First-principles data

cubic RhAgHgSn in F-43m, No. 216 was studied in r2SCAN+rVV10, where its atomic volume equals 18 Å^3/atom. tetragonal Ni5RuAl3Te in P4/nmm, No. 129 was studied in DFT-r2SCAN, where its atomic volume equals 14 Å^3/atom. alpha-Sr2VO4 in I4/mmm, No. 139 was studied in r2SCAN+U, where its atomic volume equals 13 Å^3/atom. In the lab, it shows a volume of 13.22 Å³/atom (diffraction). Within DFT-r2SCAN, hexagonal ScFe3Si2 in P6/mmm, No. 191 is found to have an atomic volume of 13 Å^3/atom. Within DFT-HSE06, ScZnPO in R-3m is found to have an atomic volume of 15 Å^3/atom. tetragonal Ni2GaSi2 in I4/mmm, No. 139 was studied in DFT-r2SCAN, where its atomic volume equals 12 Å^3/atom. monoclinic Al2Te2S in Cc, No. 9 was studied in r2SCAN+rVV10, where its atomic volume equals 29 Å^3/atom. Within DFT-r2SCAN, monoclinic LiCa3GdPd11O16 in Cm, No. 8 is found to have an atomic volume of 12 Å^3/atom. triclinic Zn2Ga2S5 in P1, No. 1 was studied in DFT-r2SCAN, where its atomic volume equals 21 Å^3/atom. tetragonal DyOBr in P4/nmm, No. 129 was studied in DFT-r2SCAN, where its atomic volume equals 21 Å^3/atom. orthorhombic CuAsS2 in Pnma, No. 62 was studied in r2SCAN+rVV10, where its atomic volume equals 19 Å^3/atom. tetragonal LiTmHfSe4 in P4122, No. 91 was studied in r2SCAN+rVV10, where its atomic volume equals 25 Å^3/atom. Within r2SCAN+U, Al3VO6 in P21/m is found to have an atomic volume of 10 Å^3/atom. MgCdAlSi2N5 in P21 was studied in DFT-HSE06, where its atomic volume equals 11 Å^3/atom. La3ThO6I in Cmcm was studied in DFT-r2SCAN, where its atomic volume equals 21 Å^3/atom. orthorhombic CaBiN in Pbcm, No. 57 was studied in r2SCAN+rVV10, where its atomic volume equals 21 Å^3/atom. Within r2SCAN+rVV10, NaNi7Bi in P4/nmm is found to have an atomic volume of 15 Å^3/atom. monoclinic Hf2TaNbC4 in P2/m, No. 10 was studied in DFT-r2SCAN, where its atomic volume equals 12 Å^3/atom. orthorhombic ZnBeSe2 in Pna21, No. 33 was studied in DFT-r2SCAN, where its atomic volume equals 20 Å^3/atom. Within DFT-HSE06, DyCuO2 in R-3m is found to have an atomic volume of 15 Å^3/atom. Within DFT-r2SCAN, triclinic Ag8Al7TcF32 in P-1, No. 2 is found to have an atomic volume of 12 Å^3/atom. orthorhombic Ir2Ga3 in Immm, No. 71 (ISPIN = 1) was studied in DFT-r2SCAN, where its atomic volume equals 14 Å^3/atom. Within DFT-r2SCAN, orthorhombic zirconium in Cmcm, No. 63 is found to have an atomic volume of 23 Å^3/atom. When Zr (Im-3m) is measured, the volume is 23.72 Å³/atom (diffraction). Within DFT (LDA), hexagonal AuScHf2N2 in P63/mmc, No. 194 is found to have an atomic volume of 14 Å^3/atom.